Simulation summary

r²SCAN+D4 gives P4O6S4 (#120) a net spin moment of 0.00 μB/atom.
r²SCAN+rVV10 gives SnReF8 (#123) a density of 6.18 g/cm^3 and a cohesive energy of the solid of 4.27 eV atom⁻¹.
DFT (PBE) predicts that Ti2O2(BO3) (C2/c) has a maximum local magnetic moment of 0.35 μ_B, a magnetic polarization J of 0.15 T, a magnitude of the spin polarization at the Fermi level of 100 % and an energy advantage of parallel spin alignment over the best alternative arrangement of 1 meV per magnetic atom.
DFT (PBE) gives LaAuSn (F-43m) (no spin) a formation energy from the elements of -0.87 eV atom⁻¹.
DFT (r2SCAN) predicts that SrAgTeF (#129) has a formation energy from the elements of -2.15 eV atom⁻¹.
DFT (r2SCAN) predicts that hexagonal perovskite Ba5Nb4O15 has a V/N of 14.4 Å3/atom. In experiments on it, the volume is 14.28 Å³/atom (298 K, diffraction).
r²SCAN+D4 gives (CH3OCl)(HCl) (P21) a net spin moment of 0.00 μB/atom.
DFT (r2SCAN) predicts that ZrIrB (#51) has a shear elastic modulus of 140 GPa and a tensile modulus of 355 GPa.
DFT (PBEsol) predicts that Na3W2Mo2O13 (#139) has a V/N of 12.7 Å3/atom.
diffusion Monte Carlo on cohesion (with LDA's fixed nodes) gives SiSe2 (Ibam) a DMC cohesive energy of 3.78 eV atom⁻¹. In the lab, SiSe2 (phase not stated) shows a cohesive energy of 3.61 eV per atom (heats of formation).
hybrid DFT (HSE06) predicts that BiBO3 (P213) has a calculated VBM–CBM gap of 5.46 eV.
PET-OMat, by classical dynamics at 300 K predicts that TiFeCo2 (#225) (temperature: 1200) has a linear thermal expansion coefficient at 300 K from molecular dynamics with a universal interatomic potential of 8.1 ×10⁻⁶ K⁻¹.
DFT (r2SCAN) predicts that ThRh2Sn (#139) (no spin) has a V/N of 19.9 Å3/atom.
DFT (r2SCAN) predicts that Fe(OH)2F (C2) has a calculated VBM–CBM gap of 1.89 eV.
DFT (PBE) predicts that BeAl2S4 (#227) has a formation energy from the elements of -1.05 eV atom⁻¹.
DFT (r2SCAN) predicts that CsV3Sb4As (#191) has a density of 5.78 g/cm^3, a cohesive energy of the solid of 3.44 eV atom⁻¹ and a total density of states (TDOS) at EF of 0.567 per eV per atom.
r²SCAN+U gives Cs3NiO2(O2)2 (#2) a density of 4.02 g/cm^3 and a formation energy with respect to competing phases of 14 meV/atom.
PBEsol+U+V gives AgMnCl3 (#161) (element: Mn) an average Hubbard interaction ⟨U⟩ by the linear-response (LR) method of 5.74 eV, a metal–ligand Hubbard ⟨V⟩ (LR) of 0.32 eV and a d character of the VBM (PBEsol+U+V) of 51 %.
hybrid DFT (HSE06) predicts that Cs2AgInCl6 double perovskite (#225) has a calculated direct gap Eg^dir of 2.42 eV.
DFT (PBE) gives BaB2O3F2 (#4) a V/N of 11.3 Å3/atom.
DFT (PBE) predicts that NdMo2SiC (#63) (remark: 4f levels left out) has a calculated VBM–CBM gap of 0.00 eV.
hybrid DFT (HSE06) gives LuHf2TaO8 (#3) a calculated direct gap Eg^dir of 5.52 eV.
DFT (r2SCAN) predicts that Cs2KYF6 (#14) has a formation energy from the elements of -3.60 eV atom⁻¹.
HSEsol gives Ba2SbCl3 (Pnma) a calculated VBM–CBM gap of 1.47 eV.